CaPbCl₄ [#12], (1 0 0) surface; HSE06, as a correction to r²SCAN+rVV10; HSE06 depth of the valence band maximum below the vacuum level 7.93 eV; EA (HSE06, most stable surface) 3.33 eV
MnTa2O6 [P42/mnm], (110) surface; HSE06, as a correction to r²SCAN+U+rVV10; HSE06 depth of the valence band maximum below the vacuum level 7.35 eV; EA (HSE06, most stable surface) 4.18 eV
zinc-blende GaP [#216], (1 1 0) surface; HSE06, as a correction to r²SCAN+rVV10; HSE06 depth of the valence band maximum below the vacuum level 5.72 eV; electron affinity χ calculated with HSE06 3.51 eV [lab value: ionisation energy = 6.01 eV ((110) face), electron affinity = 3.45 eV (single crystal, (110) face, cleaved surface, approximate preliminary value, photoemission)]
Zn₂Si₂As₃P [#5], (1 1 -1) surface; HSE06, as a correction to r²SCAN+rVV10; HSE06 depth of the valence band maximum below the vacuum level 5.49 eV; EA (HSE06, most stable surface) 3.77 eV
olivine-type Mn₂GeSe₄, (1 0 0) surface; HSE06, as a correction to r²SCAN+rVV10; HSE06 depth of the valence band maximum below the vacuum level 6.11 eV; EA (HSE06, most stable surface) 4.79 eV
NiV2O6 [P-1], (010) surface; HSE06, as a correction to r²SCAN+U+rVV10; HSE06 depth of the valence band maximum below the vacuum level 8.57 eV; electron affinity χ calculated with HSE06 5.36 eV
PrMnO4 [P21/c], (110) surface, against: Si; HSE06, as a correction to r²SCAN+rVV10 (remark: about 0.4 eV more on a face of like energy; 4f levels left out); HSE06 depth of the valence band maximum below the vacuum level 7.34 eV; electron affinity χ calculated with HSE06 4.38 eV
HgCd₂SeS₂ [#44], (1 0 0) surface, against: water; HSE06, as a correction to r²SCAN+rVV10; HSE06 depth of the valence band maximum below the vacuum level 6.31 eV; electron affinity χ calculated with HSE06 5.10 eV
MgCd₃Se₄ [#215], (1 1 0) surface; HSE06, as a correction to r²SCAN+rVV10; HSE06 depth of the valence band maximum below the vacuum level 6.47 eV; electron affinity χ calculated with HSE06 4.44 eV
BaGa₂O₄ [#182], (0001) surface; HSE06, as a correction to r²SCAN+rVV10 (remark: from the mean of two faces 1.1 eV apart; about 0.3 eV more on a face of like energy; the crystal distorts in a learned potential); HSE06 depth of the valence band maximum below the vacuum level 6.85 eV; electron affinity χ calculated with HSE06 2.02 eV
Zn₃TeSe₂ [#9], (0 1 0) surface; HSE06, as a correction to r²SCAN+rVV10; HSE06 depth of the valence band maximum below the vacuum level 5.97 eV; electron affinity χ calculated with HSE06 3.62 eV
Li2CdSnS4 [Pmn21], (010) surface; HSE06, as a correction to r²SCAN+rVV10; HSE06 depth of the valence band maximum below the vacuum level 6.73 eV; electron affinity χ calculated with HSE06 3.63 eV
PbMgCdO₄ [#91], (0 0 1) surface; HSE06, as a correction to r²SCAN+rVV10; HSE06 depth of the valence band maximum below the vacuum level 6.84 eV; EA (HSE06, most stable surface) 4.72 eV
La₂Sn₂O₇ pyrochlore, (1 1 0) surface; HSE06, as a correction to r²SCAN+rVV10; HSE06 depth of the valence band maximum below the vacuum level 6.66 eV; electron affinity χ calculated with HSE06 2.19 eV
BiAsTeSe₂ [#160], (0001) surface; HSE06, as a correction to r²SCAN+rVV10 (remark: from the mean of two unlike faces); HSE06 depth of the valence band maximum below the vacuum level 4.90 eV; EA (HSE06, most stable surface) 4.51 eV
Na₃VO₄ [#31], (0 1 0) surface, atoms: as cut; HSE06, as a correction to r²SCAN+rVV10; HSE06 depth of the valence band maximum below the vacuum level 6.01 eV; electron affinity χ calculated with HSE06 0.25 eV
Cu₂Ga₂Te₃Se [#5], (1 1 -1) surface; HSE06, as a correction to r²SCAN+rVV10; HSE06 depth of the valence band maximum below the vacuum level 5.25 eV; EA (HSE06, most stable surface) 3.92 eV
PdPS [Pbcn], (100) surface; HSE06, as a correction to r²SCAN+rVV10; HSE06 depth of the valence band maximum below the vacuum level 6.05 eV; electron affinity χ calculated with HSE06 4.29 eV
pyroxene-type BiGaO₃, (0 0 1) surface; HSE06, as a correction to r²SCAN+rVV10; HSE06 depth of the valence band maximum below the vacuum level 7.06 eV; electron affinity χ calculated with HSE06 3.93 eV
BaGeSi₃O₉ [#188], (11-20) surface, against: GaN; HSE06, as a correction to r²SCAN+rVV10; HSE06 depth of the valence band maximum below the vacuum level 9.34 eV; electron affinity χ calculated with HSE06 3.29 eV
K₂CdO₂ [#60], (1 0 0) surface; HSE06, as a correction to r²SCAN+rVV10; HSE06 depth of the valence band maximum below the vacuum level 3.73 eV; electron affinity χ calculated with HSE06 0.95 eV
Ba₂W₂N₅ [#12], (1 1 1) surface; HSE06, as a correction to r²SCAN+rVV10; HSE06 depth of the valence band maximum below the vacuum level 2.94 eV; electron affinity χ calculated with HSE06 2.27 eV
SbSiTe₃ [#148], (0001) surface; HSE06, as a correction to r²SCAN+rVV10; HSE06 depth of the valence band maximum below the vacuum level 4.37 eV; EA (HSE06, most stable surface) 3.66 eV
CdGa₄P₄S [#160], (11-20) surface; HSE06, as a correction to r²SCAN+rVV10; HSE06 depth of the valence band maximum below the vacuum level 5.76 eV; EA (HSE06, most stable surface) 3.42 eV